rhombohedral In5Ga2P5As2 (space group R3m, no. 160), under biaxial strain of +1.5% in the (0001) plane
functional: PET-MAD-S 1.6 (machine-learned potential)
lowest zone-centre optic mode frequency (negative when imaginary): 30.19 1/cm

CaAgSn3 (space group I4mm), on the lattice of BaAgSn3
functional: WC
average DOS within approximately ±0.2 eV of the Fermi level: 0.365 states/eV per atom

tetragonal TaTiPd2Cu2Al2 (space group P-4m2, no. 115)
functional: PBEsol
formation energy per atom: -0.4 eV per atom

PdSn2 (space group Fm-3m), +3% uniaxial strain along [001], other dimensions held
functional: HSE06
calculated electronic band gap: 0.0 eV
lab value: unstrained PdSn2 (I41/acd): band gap 0 eV (a metal, no gap)

tetragonal Ba2PtH4 (space group I4/mmm, no. 139)
functional: PBEsol
static dielectric constant κ: 15

orthorhombic Au2CdGeSe2Te2 (space group Fmm2, no. 42)
functional: r2SCAN
remark: without LO-TO splitting
top zone-centre optical mode: 226 1/cm

tetragonal PtPdCu6 (space group P4/mmm, no. 123), lattice fixed to that of PtNiCu6
functional: HSE06
calculated electronic band gap: 0.0 eV

tetragonal Ba2RuRhPb2 (space group P-4m2, no. 115)
functional: PBEsol
remark: without LO-TO splitting
top zone-centre optical mode: 172 1/cm